{"formula": "tetragonal Ni2LaP2", "sg": "I4/mmm", "xc": "PBEsol", "volume [Å^3/atom]": 14.9, "experimental value": "volume = 15.47 Å³/atom (diffraction)"}
{"formula": "orthorhombic VCa2O4", "sg": "Pbam", "xc": "r2SCAN+U", "ρ [g cm⁻³]": 3.89, "E_compound − E_competing phases [meV/atom]": 24}
{"formula": "monoclinic Al4FeGd", "sg": "P21/m", "case": "double counting: fixed, bands: r2scan, kelvin: 600", "xc": "r2SCAN+DMFT at 600 K with a fixed double counting, paramagnetic", "paramagnetic DMFT band gap [eV]": 0.0, "DMFT quasiparticle mass enhancement m*/mb": 1.37, "DMFT Sommerfeld coefficient Cel/T per formula unit [mJ/(mol K²)]": 11.7, "DMFT local moment m_loc on long timescales [Bohr magnetons]": 0.46, "instantaneous local moment from dynamical mean-field theory [Bohr magnetons]": 1.716}
{"formula": "ZrMnSi", "sg": "Pnma", "xc": "r²SCAN", "maximum local moment m_max [Bohr magnetons]": 2.62, "volume magnetization μ0M [T]": 0.52}
{"formula": "tetragonal Al4Ca", "sg": "I4/mmm", "xc": "r²SCAN", "magnetization M [μB/atom]": 0.00}
{"formula": "rhombohedral Co3FeGe", "sg": "R3m", "xc": "r²SCAN", "volume [Å^3/atom]": 11.5}
{"formula": "orthorhombic Hf2LiH6", "sg": "Immm", "xc": "r²SCAN", "volume [Å^3/atom]": 8.4}
{"formula": "triclinic Mn5WP6O24", "sg": "P1", "xc": "r2SCAN+U", "calculated band gap [eV]": 0.37}
{"formula": "tetragonal Al2Ag9Ca", "sg": "I41/amd", "case": "(001) slab", "xc": "r²SCAN", "surface energy σ [J/m²]": 0.98}
{"formula": "MgTi4Co5", "sg": "P4/mmm", "xc": "r²SCAN", "compression modulus [GPa]": 129}
{"formula": "Ni5GeO4(BO3)2", "sg": "Pnma", "xc": "r2SCAN+U", "volume [Å^3/atom]": 9.2}
{"formula": "delafossite InCuO2", "xc": "r2SCAN+rVV10", "ρ [g cm⁻³]": 6.45, "E_compound − E_competing phases [meV/atom]": 35, "E_coh [eV/atom]": 4.48}
{"formula": "MgAl2Se2S2", "sg": "R-3m", "xc": "r²SCAN", "compression modulus [GPa]": 27}
{"formula": "thiospinel Cr2CuS4", "case": "(100) slab", "xc": "r²SCAN", "work function [eV]": 5.84}
{"formula": "rhombohedral VAlO3", "sg": "R-3", "xc": "r2SCAN+U", "calculated direct gap Eg^dir [eV]": 1.45}
{"formula": "monoclinic AlSr2NaP3", "sg": "C2/m", "case": "(20-1) slab", "xc": "r²SCAN", "surface energy σ [J/m²]": 0.71}
{"formula": "orthorhombic Zn6Ni6Y", "sg": "Immm", "xc": "revTPSS", "ρ [g cm⁻³]": 8.25, "density of states at the Fermi energy [per eV per atom]": 0.52}
{"formula": "double perovskite WMnBa2O6", "xc": "r²SCAN", "modulus of rigidity [GPa]": 67, "E-modulus [GPa]": 172}
{"formula": "tetragonal Co4Mn3Ge", "sg": "I4/mmm", "xc": "r²SCAN", "E_form [eV/atom]": -0.19}
{"formula": "Ti3C", "sg": "Immm", "xc": "r²SCAN", "magnetization M [μB/atom]": 0.00}
{"formula": "orthorhombic H2S", "sg": "Pbcm", "xc": "r²SCAN", "r2SCAN high-frequency relative permittivity": 2.91}
{"formula": "Bi4MnFe3O12", "sg": "P1", "xc": "HSE06", "volume [Å^3/atom]": 13.6}
{"formula": "rhombohedral Na6TeO6", "sg": "R-3", "xc": "r²SCAN", "compression modulus [GPa]": 46}
{"formula": "half-Heusler MgPtSb", "sg": "F-43m", "xc": "the RPA on a second structure type (on r2SCAN's orbitals)", "relative energy ΔE of the ZrBeSi structure type (RPA) [meV/atom]": 298}